Simulation summary

1. Ni (space group Fm-3m): revPBE elastic stiffness coefficient c12 145.4 GPa, elastic stiffness coefficient c44 121.2 GPa, highest spin magnetic moment among all atomic sites 0.615 Bohr magnetons, isotropic Poisson ratio (VRH) 0.291, speed of sound (longitudinal, polycrystalline) 5.854 km/s, polycrystalline transverse sound velocity 3.179 km/s [lab value: C12 = 153 GPa (fcc, 300 K), C44 = 123.5 GPa (single crystal, 298 K), ordered moment = 0.6 μB (for Ni, reduced to saturation at 0 K), Poisson's ratio = 0.3 (fcc), longitudinal speed of sound = 5814 m/s, or 5.814 km/s (293 K, unmagnetized, hard), transverse speed of sound = 2.96 km/s (293 K, isotropic solid)]
2. Heusler TiCo2Sn (space group Fm-3m): r2SCAN elastic stiffness coefficient c12 127.8 GPa, elastic stiffness coefficient c44 113.6 GPa, highest spin magnetic moment among all atomic sites 1.240 Bohr magnetons, isotropic Poisson ratio (VRH) 0.274, speed of sound (longitudinal, polycrystalline) 5.881 km/s, polycrystalline transverse sound velocity 3.281 km/s [lab value: ordered moment = 1.03 μB (for Co, Moment per Co)]
3. gamma-Fe: PBE (remark: not the ground state) elastic stiffness coefficient c12 148.7 GPa, elastic stiffness coefficient c44 184.3 GPa, highest spin magnetic moment among all atomic sites 1.003 Bohr magnetons, isotropic Poisson ratio (VRH) 0.228, speed of sound (longitudinal, polycrystalline) 6.738 km/s, polycrystalline transverse sound velocity 4.002 km/s [lab value: C12 = 122 GPa (fcc, 1428 K), C44 = 77 GPa (fcc, 1428 K), ordered moment = 0.7 μB (γ (fcc), for Fe, approximate, metastable γ-Fe at low temperature); Fe (Im-3m): Poisson's ratio = 0.293 (293 K, soft), longitudinal speed of sound = 5.85 km/s (293 K, isotropic solid), transverse speed of sound = 3.22 km/s (soft iron)]
4. FePd3 (space group P4/mmm): PBEsol (remark: not the ground state) elastic stiffness coefficient c12 90.37 GPa, elastic stiffness coefficient c13 163.1 GPa, elastic stiffness coefficient c33 272.4 GPa, elastic stiffness coefficient c44 103.1 GPa, highest spin magnetic moment among all atomic sites 3.024 Bohr magnetons, unscreened plasma energy averaged over polarisation directions 6.508 eV [lab value: FePd3 (Pm-3m): ordered moment = 3 μB (for Fe, neutron diffraction)]
5. Co (space group Fm-3m): PBEsol elastic stiffness coefficient c12 196.3 GPa, elastic stiffness coefficient c44 163.7 GPa, highest spin magnetic moment among all atomic sites 1.585 Bohr magnetons [lab value: C12 = 160 GPa (298 K), C44 = 92 GPa (298 K); Co (cubic close-packed (fcc), nanocrystalline, Fm-3m): ordered moment = 1.8 μB (film, 21.6 nm, for Co, 300 K, SQUID magnetometry)]
6. L12 Ni3Mn (space group Pm-3m): r2SCAN elastic stiffness coefficient c12 150.4 GPa, elastic stiffness coefficient c44 141.4 GPa, highest spin magnetic moment among all atomic sites 3.618 Bohr magnetons, isotropic Poisson ratio (VRH) 0.280, speed of sound (longitudinal, polycrystalline) 6.053 km/s, polycrystalline transverse sound velocity 3.345 km/s [lab value: ordered moment = 3.18 μB (Cu3Au type, ordered, for Mn, 298 K, neutron diffraction)]
7. L12 Fe3Ga (space group Pm-3m): PBEsol elastic stiffness coefficient c12 175.3 GPa, elastic stiffness coefficient c44 134.8 GPa, highest spin magnetic moment among all atomic sites 2.303 Bohr magnetons, isotropic Poisson ratio (VRH) 0.344 [lab value: Fe3Ga (Fm-3m): ordered moment = 2.18 μB (for Fe, 298 K, site D)]
8. VO2 (space group Fm-3m): vdW-DF-cx+U elastic stiffness coefficient c12 104.7 GPa, elastic stiffness coefficient c44 63.17 GPa, highest spin magnetic moment among all atomic sites 1.282 Bohr magnetons, isotropic Poisson ratio (VRH) 0.314, speed of sound (longitudinal, polycrystalline) 8.885 km/s, polycrystalline transverse sound velocity 4.623 km/s
9. full-Heusler MnNi2Sn: PBE elastic stiffness coefficient c12 134.7 GPa, elastic stiffness coefficient c44 82.17 GPa, highest spin magnetic moment among all atomic sites 3.544 Bohr magnetons, isotropic Poisson ratio (VRH) 0.378
10. NdS (space group Fm-3m): PBE elastic stiffness coefficient c12 17.49 GPa, elastic stiffness coefficient c44 23.01 GPa, highest spin magnetic moment among all atomic sites 3.204 Bohr magnetons, isotropic Poisson ratio (VRH) 0.264, speed of sound (longitudinal, polycrystalline) 4.421 km/s, polycrystalline transverse sound velocity 2.503 km/s
11. NiFe2 (space group Fm-3m): RPBE elastic stiffness coefficient c12 131.5 GPa, elastic stiffness coefficient c44 7.92 GPa, highest spin magnetic moment among all atomic sites 2.868 Bohr magnetons, isotropic Poisson ratio (VRH) 0.469, speed of sound (longitudinal, polycrystalline) 4.763 km/s, polycrystalline transverse sound velocity 1.158 km/s
12. FeCo (space group Pm-3m), on the lattice of BeCo: PBE elastic stiffness coefficient c12 481.9 GPa, elastic stiffness coefficient c44 275.8 GPa, highest spin magnetic moment among all atomic sites 2.334 Bohr magnetons, unscreened plasma energy averaged over polarisation directions 7.434 eV, directionally averaged resistivity–mean free path product 4.152 10⁻¹⁶ Ω m², isotropic Poisson ratio (VRH) 0.365 [lab value: unstrained Fe0.5Co0.5 (B2, Pm-3m): ordered moment = 3 μB (for Fe, ordered alloy, approximate value, polarised neutron diffraction)]
13. VNiSi (space group F-43m): PBEsol elastic stiffness coefficient c12 141.4 GPa, elastic stiffness coefficient c44 92.72 GPa, highest spin magnetic moment among all atomic sites 0.741 Bohr magnetons, unscreened plasma energy averaged over polarisation directions 2.921 eV, directionally averaged resistivity–mean free path product 9.937 10⁻¹⁶ Ω m², isotropic Poisson ratio (VRH) 0.310
14. FeRu (space group Pm-3m): PBEsol elastic stiffness coefficient c12 218.1 GPa, elastic stiffness coefficient c44 173.7 GPa, highest spin magnetic moment among all atomic sites 2.379 Bohr magnetons, isotropic Poisson ratio (VRH) 0.317, speed of sound (longitudinal, polycrystalline) 6.103 km/s, polycrystalline transverse sound velocity 3.159 km/s
15. VMn2Sn (space group Fm-3m): PBEsol elastic stiffness coefficient c12 161.8 GPa, elastic stiffness coefficient c44 108.7 GPa, highest spin magnetic moment among all atomic sites 0.739 Bohr magnetons, isotropic Poisson ratio (VRH) 0.307, speed of sound (longitudinal, polycrystalline) 6.188 km/s, polycrystalline transverse sound velocity 3.268 km/s
16. Ni2MnGa (space group Fm-3m): PBEsol elastic stiffness coefficient c12 177.0 GPa, elastic stiffness coefficient c44 124.7 GPa, highest spin magnetic moment among all atomic sites 3.276 Bohr magnetons, isotropic Poisson ratio (VRH) 0.382 [lab value: C12 = 143 GPa (L2_1), C44 = 102 GPa (L2_1), ordered moment = 2.74 μB (L2_1, for Mn, extrapolated to 0 K, polarised neutron scattering)]
17. MoCo2Al (space group P4/mmm): r2SCAN (remark: doubtful: it relaxed to a cell whose proportions differ from the given one's by over 8%) elastic stiffness coefficient c12 81.57 GPa, elastic stiffness coefficient c13 162.7 GPa, elastic stiffness coefficient c33 304.3 GPa, elastic stiffness coefficient c44 120.2 GPa, highest spin magnetic moment among all atomic sites 1.360 Bohr magnetons, isotropic Poisson ratio (VRH) 0.290
18. ZrVN2 (space group P4/mmm): PBEsol elastic stiffness coefficient c12 224.1 GPa, elastic stiffness coefficient c13 88.51 GPa, elastic stiffness coefficient c33 551.5 GPa, elastic stiffness coefficient c44 120.5 GPa, highest spin magnetic moment among all atomic sites 0.646 Bohr magnetons, isotropic Poisson ratio (VRH) 0.246
19. NiO (space group F-43m), on the lattice of ZnO: PBEsol elastic stiffness coefficient c12 87.08 GPa, elastic stiffness coefficient c44 46.05 GPa, highest spin magnetic moment among all atomic sites 1.505 Bohr magnetons [lab value: unstrained NiO (Fm-3m): ordered moment = 2 μB (for Ni, bulk)]
20. rock-salt CrN: PBEsol (remark: not the ground state) elastic stiffness coefficient c12 95.30 GPa, elastic stiffness coefficient c44 66.27 GPa, highest spin magnetic moment among all atomic sites 1.849 Bohr magnetons, isotropic Poisson ratio (VRH) 0.298, speed of sound (longitudinal, polycrystalline) 7.207 km/s, polycrystalline transverse sound velocity 3.868 km/s [lab value: ordered moment = 2.4 μB (for Cr, in the orthorhombic phase below the Néel point, by neutron diffraction); CrN (Fm-3m): Poisson's ratio = 0.22 (film)]
21. full-Heusler Co2MnGa: r2SCAN elastic stiffness coefficient c12 153.3 GPa, elastic stiffness coefficient c44 157.8 GPa, highest spin magnetic moment among all atomic sites 2.945 Bohr magnetons, isotropic Poisson ratio (VRH) 0.271, speed of sound (longitudinal, polycrystalline) 6.065 km/s, polycrystalline transverse sound velocity 3.398 km/s [lab value: ordered moment = 3 μB (L21, for Mn)]
22. AgCo3 (space group Pm-3m), on the lattice of RhCo3: PBE elastic stiffness coefficient c12 179.1 GPa, elastic stiffness coefficient c44 129.4 GPa, highest spin magnetic moment among all atomic sites 1.717 Bohr magnetons, isotropic Poisson ratio (VRH) 0.313, speed of sound (longitudinal, polycrystalline) 5.843 km/s, polycrystalline transverse sound velocity 3.047 km/s
23. B2 TiCu (space group Pm-3m): PBE elastic stiffness coefficient c12 112.3 GPa, elastic stiffness coefficient c44 67.45 GPa, highest spin magnetic moment among all atomic sites 0.610 Bohr magnetons
24. MnS (space group Fm-3m): PBE (remark: not the ground state) elastic stiffness coefficient c12 33.59 GPa, elastic stiffness coefficient c44 39.85 GPa, highest spin magnetic moment among all atomic sites 4.734 Bohr magnetons, isotropic Poisson ratio (VRH) 0.228, speed of sound (longitudinal, polycrystalline) 5.040 km/s, polycrystalline transverse sound velocity 2.992 km/s [lab value: C12 = 74 GPa (NaCl structure), C44 = 52 GPa (NaCl structure), ordered moment = 5 μB (α, for Mn, low temperature, neutron diffraction)]
25. Ru2FeTa (space group Fm-3m): PBEsol elastic stiffness coefficient c12 199.5 GPa, elastic stiffness coefficient c44 126.5 GPa, highest spin magnetic moment among all atomic sites 3.170 Bohr magnetons, isotropic Poisson ratio (VRH) 0.314, speed of sound (longitudinal, polycrystalline) 5.629 km/s, polycrystalline transverse sound velocity 2.932 km/s
26. TiTaFe2 (space group Fm-3m): r2SCAN (remark: doubtful) elastic stiffness coefficient c12 97.74 GPa, elastic stiffness coefficient c44 82.57 GPa, highest spin magnetic moment among all atomic sites 1.371 Bohr magnetons, isotropic Poisson ratio (VRH) 0.271, speed of sound (longitudinal, polycrystalline) 5.322 km/s, polycrystalline transverse sound velocity 2.985 km/s
27. fct FePt: PBE elastic stiffness coefficient c12 78.02 GPa, elastic stiffness coefficient c13 153.4 GPa, elastic stiffness coefficient c33 303.8 GPa, elastic stiffness coefficient c44 110.8 GPa, highest spin magnetic moment among all atomic sites 2.944 Bohr magnetons [lab value: ordered moment = 2.8 μB (for Fe, by neutron diffraction, on a bulk sample)]
28. Heusler VMn2Al (space group Fm-3m): PBEsol (remark: doubtful) elastic stiffness coefficient c12 151.6 GPa, elastic stiffness coefficient c44 130.8 GPa, highest spin magnetic moment among all atomic sites 1.324 Bohr magnetons, isotropic Poisson ratio (VRH) 0.276, speed of sound (longitudinal, polycrystalline) 7.314 km/s, polycrystalline transverse sound velocity 4.068 km/s [lab value: ordered moment = 1.5 μB (L21, for Mn, 298 K, neutron powder diffraction)]
29. L12 Co3Pt: PBEsol elastic stiffness coefficient c12 193.5 GPa, elastic stiffness coefficient c44 164.4 GPa, highest spin magnetic moment among all atomic sites 1.729 Bohr magnetons, isotropic Poisson ratio (VRH) 0.294, speed of sound (longitudinal, polycrystalline) 5.414 km/s, polycrystalline transverse sound velocity 2.923 km/s
30. HfMn (space group Pm-3m): PBE elastic stiffness coefficient c12 96.44 GPa, elastic stiffness coefficient c44 52.74 GPa, highest spin magnetic moment among all atomic sites 0.942 Bohr magnetons, isotropic Poisson ratio (VRH) 0.317, speed of sound (longitudinal, polycrystalline) 4.454 km/s, polycrystalline transverse sound velocity 2.307 km/s
31. MnNi2Si (space group Fm-3m): r2SCAN elastic stiffness coefficient c12 184.2 GPa, elastic stiffness coefficient c44 92.20 GPa, highest spin magnetic moment among all atomic sites 3.685 Bohr magnetons, isotropic Poisson ratio (VRH) 0.390
32. antiperovskite Mn3PdN (space group Pm-3m): PBEsol (remark: not the ground state) elastic stiffness coefficient c12 116.4 GPa, elastic stiffness coefficient c44 78.53 GPa